HSE06 predicts that the Mo4 Ta1 W5(110) surface in P4/mmm (6.7 Å film) has a density of states within about 0.2 eV of the Fermi level of 0.774 states/eV per atom.
r²SCAN predicts that PbF3 in Fm-3m has a volume of 22.7 Å³/atom.
r²SCAN gives As8 Sc3 Y5 in R-3m a lattice constant a of 8.068 Å, a lattice constant c of 19.74 Å, a density of 5.277 g/cm³, a mean distance to the nearest neighbour of 2.825 Å and a mean distance from As to its 6 nearest neighbours of 2.852 Å.
HSE06 predicts that a neutral N vacancy (V_N) in N2 S1 Sn1 Y4 in P-6m2 (32-atom cell) has a density of states within about 0.4 eV of the Fermi level of 0.338 states/eV per atom.
r²SCAN gives P substituting for S in Rb3KS2 in P-4m2 (1 in 8) a lattice constant a of 5.457 Å, a lattice constant c of 7.743 Å, a mean distance from the doped site to its 8 nearest neighbours of 3.413 Å and a change in volume per atom of 1.565 %.
rVV10 gives Mo2 S1 Te7 V2 in P3m1 a density of states within about 0.4 eV of the Fermi level of 0.452 states/eV per atom, a spin polarisation near the Fermi level of -0.11 % and a largest spin moment on one atom of 0.998 μB.
MS0 predicts that a neutral N vacancy (V_N) (3-fold site) in Mg2 N4 Sr1 W1 in Pmn2_1 (32-atom cell, from the pure elements) (remark: doubtful: it includes the strain energy of another functional's geometry) has a defect formation energy of 3.72 eV.
MEAM (force field) gives the (110) surface of MnFe3CoNi in P4mm (3.5 Å film) a surface energy of 1.98 J/m2.
HISS predicts that the K2NiF4-type strontium orthotitanate(100) surface (9.7 Å film) has a calculated band gap of 4.02 eV. In the lab, bulk Sr2TiO4 (I4/mmm) shows a band gap of 3.5 eV (powder, UV-Vis against BaSO4).
HSE06 predicts that Ir1 La2 Pt3 Si4 in P-4m2 has a density of states within about 0.4 eV of the Fermi level of 0.371 states/eV per atom.
r2SCAN+rVV10+SOC predicts that a W-for-As substitution (W_As) in As1 Cu3 S2 Se2 in Fmm2 (1 in 4) has a density of states within about 0.4 eV of the Fermi level of 0.249 states/eV per atom.
MACE-MPA-0 (machine-learned potential) gives the (001) surface of CrB4 in Pnnm (5.7 Å film) a surface energy of 2.66 J/m2.
r²SCAN gives a Sb-for-Zn substitution (Sb_Zn) in Ba2 O3 Zn1 in C2/c (1 in 4) a lattice constant a of 5.891 Å, a lattice constant b of 11.58 Å and a lattice constant c of 12.71 Å.
BLYP gives the B2 Co1 La1 Ru1(100) surface in I-4m2 (11.3 Å film) a work function of 3.76 eV.
PBEsol gives Al3 Ir2 Rh1 Zr3 in P31m a density of states within about 0.4 eV of the Fermi level of 0.573 states/eV per atom.
MACE-MPA-0 (machine-learned potential) gives Mo4 Sc3 in I4/mmm an elastic constant C44 of 46.56 GPa, a Poisson's ratio (Hill average) of 0.291, a longitudinal speed of sound in a polycrystal of 5.271 km/s, a transverse speed of sound in a polycrystal of 2.861 km/s and an elastic Debye temperature of 359.4 K.
r²SCAN gives a neutral F vacancy (V_F) in silver trifluoride in Im-3 (32-atom cell, F-rich) a defect formation energy of 1.54 eV.
PET-OMAD-S (machine-learned potential) gives C1 Sc1 Te1 Y1 in P6_3mc a bulk modulus of 95 GPa.
HSE06+D3 predicts that a sheet of Sn5S6Se4 in C2/m (1 layer) has a cleavage energy of 0.21 J/m2.
r²SCAN gives the C1 S3 Y4(100) surface in I4/mmm (10.8 Å film) a work function of 2.21 eV.
HSE06 gives the (010) surface of Sc5GaN6 in C2/m (14.1 Å film) an ionization energy of 3.89 eV.
r²SCAN gives the Ga1 Pd1 Sc1(11-20) surface in P-6m2 (10.9 Å film) a density of states within about 0.2 eV of the Fermi level of 0.669 states/eV per atom.
r2SCAN+rVV10+SOC gives the (010) surface of Ti3Ru in Cmcm (13.3 Å film) (remark: doubtful: it includes the strain energy of another functional's geometry) a surface energy of 2.31 J/m2.
r²SCAN gives a Ti-for-Nb substitution (Ti_Nb) (14-fold site) in C1 Nb6 P2 in C2/m (1 in 18) a density of states within about 0.4 eV of the Fermi level of 0.428 states/eV per atom.